Sn2GeF6 in P-1, no. 2 was studied in HSE, where its computed band gap equals 4.34 eV.

Within HSE, Zr6Ba2BCl17 in I4/m, no. 87 is found to have a computed band gap of 1.74 eV.

CoPt4 in I4/mmm was studied in r²SCAN, where its computed band gap equals 0.00 eV.

Ga4Co3 in I-4m2, no. 119 was studied in r²SCAN, where its computed band gap equals 0.00 eV.

AlZn2CuTe4 in I-42m, no. 121 was studied in DD-RSH-CAM with spin-orbit coupling, where its computed band gap equals 2.46 eV.

Y2CaBaF10 in I4/mmm, no. 139 was studied in HSE, where its computed band gap equals 8.95 eV.

Within HSE, In2SeS2 in I41/amd, no. 141 is found to have a computed band gap of 1.29 eV.

YBi3O9 in P-31m was studied in r2SCAN+rVV10, where its computed band gap equals 0.65 eV.

Al2Ga3Zn5As5S5 in Pmm2, no. 25 was studied in DD-r2SCANH with spin-orbit coupling, where its computed band gap equals 1.93 eV.

β-MoMgO4 was studied in r2SCANh, where its computed band gap equals 5.04 eV. As measured, it has a band gap of 4.97 eV (single crystal, optical absorption edge).

Within HSE, LiF in Pnma, no. 62 is found to have a computed band gap of 9.74 eV. When LiF (Fm-3m) is measured, the band gap is 13.7 eV (single crystal, optical absorption).

brucite MgO2H2 in P-3m1, no. 164 was studied in HSE, where its computed band gap equals 6.45 eV.

Ga13Cs3As10 in R-3, no. 148 was studied in HSE, where its computed band gap equals 0.76 eV.

Within HSE, Al3ScTe6 in P-31c, no. 163 is found to have a computed band gap of 2.19 eV.

Within PBE0, rosiaite-type CaSb2O6 is found to have a computed band gap of 5.63 eV. When it is measured, the band gap is 3.6 eV (layered structure).

Within HSE, Ba3Al4O9 in P6322 is found to have a computed band gap of 5.07 eV.